Calculated properties

Calculations on Tl2Ga2SeTe3 in Fmm2 (-0.75% uniaxial strain along [100]) with DFT-PBEsol yield a unit cell dimension a of 6.610 Å, a lattice parameter b of 11.63 Å, a lattice parameter c of 11.78 Å, a density ρ of 7.404 g cm⁻³, a mean NN distance of 2.741 Å and a min. Tl–1NN distance of 3.305 Å.
With PBE+U, we obtain for In4Fe2O9 in Pbam a unit cell dimension a of 6.849 Å, a lattice parameter b of 8.938 Å and a lattice parameter c of 6.717 Å.
With DFT-PBEsol, we obtain for W3Mo4 in R3m a unit cell dimension a of 4.441 Å, a lattice parameter c of 19.07 Å, a density ρ of 14.31 g cm⁻³, a mean NN distance of 2.719 Å, a min. W–1NN distance of 2.719 Å and a maximum distance from W to its first-shell neighbors of 2.726 Å.
Calculations on Ni2AgCuAl2 in Amm2 (+1.2% biaxial strain in the (001) plane) with DFT-PBEsol yield a unit cell dimension a of 4.073 Å, a lattice parameter b of 5.265 Å, a lattice parameter c of 8.500 Å, a density ρ of 6.245 g cm⁻³, a mean NN distance of 2.437 Å and a min. Al–1NN distance of 2.411 Å.
With DFT-PBEsol, we obtain for CaYPS in P4/mmm a unit cell dimension a of 3.964 Å, a lattice parameter c of 5.642 Å, a density ρ of 3.598 g cm⁻³, a mean NN distance of 2.803 Å, a min. Y–1NN distance of 2.803 Å and a maximum distance from Y to its first-shell neighbors of 2.821 Å.
With DFT-PBEsol, we obtain for MgPbBi2 in P4/mmm (+2.4% biaxial strain in the (001) plane) a unit cell dimension a of 4.120 Å, a lattice parameter c of 6.777 Å, a density ρ of 9.376 g cm⁻³, a mean NN distance of 3.247 Å, a min. Pb–1NN distance of 3.389 Å and a maximum distance from Pb to its first-shell neighbors of 3.433 Å.
Experimentally, Nd3MnAlS7 (P63) has a = 9.923, c = 6.07 Å. With DFT-PBE, we obtain for Nd3MnAlS7 in P6_3 a unit cell dimension a of 10.01 Å and a lattice parameter c of 6.138 Å.
Calculations on AgAsF4 in Cmmm with DFT-PBEsol yield a unit cell dimension a of 7.444 Å, a lattice parameter b of 7.690 Å, a lattice parameter c of 3.294 Å, a density ρ of 4.558 g cm⁻³ and a mean NN distance of 2.097 Å.
As measured, LuBa2Cu3O6 (P4/mmm) has a = 3.84, c = 11.841 Å (diffraction). With DFT-r2SCAN, we obtain for LuBa2Cu3O6 in P4/mmm a unit cell dimension a of 3.823 Å, a lattice parameter c of 11.93 Å, a density ρ of 7.014 g cm⁻³, a mean NN distance of 2.065 Å, a min. Cu–1NN distance of 1.796 Å and a maximum distance from Cu to its first-shell neighbors of 1.919 Å.
In experiments on Li2PdO2 (Immm), a = 2.975, b = 3.74, c = 9.354 Å (diffraction, on the paper's own axes). In experiments on unstrained Li2PdO2 (Li2CuO2 type, Immm), the density is 4.85 g/cm³ (single crystal, X-ray density, single-crystal X-ray diffraction). With DFT-PBEsol, we obtain for Li2PdO2 in Immm (-0.75% uniaxial strain along [010]) a unit cell dimension a of 2.989 Å, a lattice parameter b of 3.748 Å, a lattice parameter c of 9.099 Å, a density ρ of 4.962 g cm⁻³, a mean NN distance of 1.942 Å and a min. Li–1NN distance of 1.921 Å.
With DFT-PBEsol, we obtain for Fe2Co3Pt3 in P-4m2 a unit cell dimension a of 3.693 Å, a lattice parameter c of 7.379 Å, a density ρ of 14.41 g cm⁻³, a mean NN distance of 2.569 Å, a min. Fe–1NN distance of 2.554 Å and a maximum distance from Fe to its first-shell neighbors of 2.668 Å.
Calculations on Cd3B2Sn3C2 in P-6m2 (-0.8% biaxial strain in the (0001) plane) with DFT-PBE yield a unit cell dimension a of 3.840 Å, a lattice parameter c of 14.26 Å, a density ρ of 6.740 g cm⁻³, a mean NN distance of 2.337 Å, a min. C–1NN distance of 2.217 Å and a maximum distance from C to its first-shell neighbors of 2.544 Å.